Computed values

compound & space group & system & functional & remark & result & lab value \\
\hline
LaCuOS & P4/nmm & - & GGA-PBEsol & - & calculated minimum direct energy gap 1.55 eV & band gap = 3.14 eV (tetragonal layered LaCuOS-type, powder, optical absorption edge) \\
MnP-type PdGe & Pnma & - & DFT-LDA & - & average volume per atom 15.4 Å³/atom & volume = 15.75 Å³/atom (diffraction) \\
spinel MnFe$_{2}$O$_{4}$ & Fd-3m & - & HSE06 hybrid DFT & - & average volume per atom 11.0 Å³/atom & volume = 10.96 Å³/atom (diffraction) \\
Sr2YNbO6 & P21/c & - & r²SCAN+D3 & of the electrons alone, at long wavelengths & refractive index 2.06; birefringence 0.0106 & - \\
BN & F-43m & - & DFT-LDA & - & highest Γ phonon frequency (with NAC) 1298 cm-1; long-wavelength LO phonon frequency ω$_{LO}$ 1298 cm-1 & zone-centre LO phonon = 161.7 meV (zincblende) \\
NaO6ScSe2 & Pnma & - & PBE+D3 & - & a-axis length 12.697 angstrom; unit-cell parameter b 5.528 angstrom; cell length c 8.191 angstrom & a = 12.807, b = 5.465, c = 8.141 Å (298 K, diffraction, on the paper's own axes) \\
GdFeO3 & Pnma & - & PBE+U & - & a-axis length 5.671 angstrom; unit-cell parameter b 7.757 angstrom; cell length c 5.385 angstrom & a = 5.578 Å (powder XRD, on the paper's own axes) \\
marcasite-type RuAs2 & Pnnm & on the r2SCAN structure & CAM-B3LYP & - & calculated minimum direct energy gap 3.97 eV & - \\
Rb$_{2}$Cu$_{2}$TiS$_{4}$ & P4$_{2}$/mcm & - & RPBE & - & enthalpy of formation -1.02 eV/atom & - \\
AlCl3 & C2/m & - & r²SCAN+rVV10 & - & average volume per atom 22.1 Å³/atom & volume = 22.09 Å³/atom (diffraction) \\
CsCl-type TlBr & Pm-3m & - & SCAN & - & elastic stiffness c33 45.5 GPa; elastic stiffness c44 8.6 GPa; elastic stiffness c66 8.6 GPa & C44 = 7.54 GPa (cubic, single crystal, 298 K) \\
MnBr$_{2}$ & P-3m1 & - & BEEF-vdW, with its ensemble's spread & - & enthalpy of formation -0.94 eV/atom & formation enthalpy = -92 kcal/mol (298 K, from Mn(s) and liquid Br2, evaluated from literature data) \\
C15 HfZn2 & Fd-3m & - & vdW-DF2 & - & longitudinal elastic wave velocity 3.92 km s⁻¹; transverse sound velocity 2.11 km s⁻¹; Θ$_{D}$ 270 K & Debye temperature = 289 K (calorimetric, low-temperature thermal measurement) \\
EuPd2Si2 & I4/mmm & - & GGA-PBEsol & without LO-TO splitting & highest Γ-point phonon frequency 374 cm-1 & highest zone-centre phonon = 339 cm⁻¹ (tetragonal ThCr2Si2-type, single crystal, 300 K, Raman scattering) \\
Rb$_{2}$CuVS$_{4}$ & Fddd & on the r2SCAN+rVV10 structure & r²SCAN0 & - & calculated minimum direct energy gap 3.47 eV & - \\
LiBO$_{2}$ & P2$_{1}$/c & - & GGA-PBEsol & - & a-axis length 5.806 angstrom; unit-cell parameter b 4.363 angstrom; cell length c 6.453 angstrom; unit cell parameter beta 114.14 ° & a = 5.853, b = 4.346 Å (monoclinic, infinite BO2 chains, single crystal, P2_1/c setting, single-crystal XRD, on the paper's own axes) \\
Li2In2GeSe6 & Cc & - & HSEsol & - & calculated energy band gap 2.08 eV & optical gap = 2.3 eV (at an unstated temperature) \\
cubic BaF$_{2}$ & Fm-3m & - & rVV10 & - & shear modulus of a randomly oriented polycrystal 24.6 GPa; Young's modulus of a randomly oriented polycrystal 65.0 GPa; polycrystalline Poisson's ratio ν 0.324; elastic stiffness c11 93.1 GPa; elastic stiffness c12 45.6 GPa; elastic stiffness c13 45.6 GPa & shear modulus = 25.2 GPa (295 K, Hill average of single-crystal elastic constants), Young's modulus = 65.3 GPa (single crystal, in the (111) plane, from single-crystal elastic compliances), Poisson's ratio = 0.3, C11 = 89.15 GPa (cubic, single crystal, 298 K), C12 = 40 GPa \\
CsCl-type CsI & Pm-3m & on the r2SCAN+rVV10 structure & G₀W₀@HSE06 & - & calculated energy band gap 6.41 eV & band gap = 6.1 eV (CsCl type) \\
phase II CsNO$_{3}$ & - & - & optB88-vdW & - & calculated minimum direct energy gap 3.38 eV & - \\
FeB-type HfSi & - & - & r2SCAN meta-GGA & - & enthalpy of formation -0.86 eV/atom & formation enthalpy = -142 kJ/mol (298 K) \\
ilmenite-type CoTiO$_{3}$ & - & - & r²SCAN0 & - & enthalpy of formation -2.82 eV/atom & formation enthalpy = -1207 kJ/mol (298 K) \\
α-WCl$_{6}$ & - & - & revPBE & it relaxed far from the starting structure & average volume per atom 55.7 Å³/atom & volume = 25.50 Å³/atom (diffraction) \\
Ca3ZrSi2O9 & P21/c & - & DFT-LDA & - & average volume per atom 12.5 Å³/atom & volume = 13.05 Å³/atom (diffraction) \\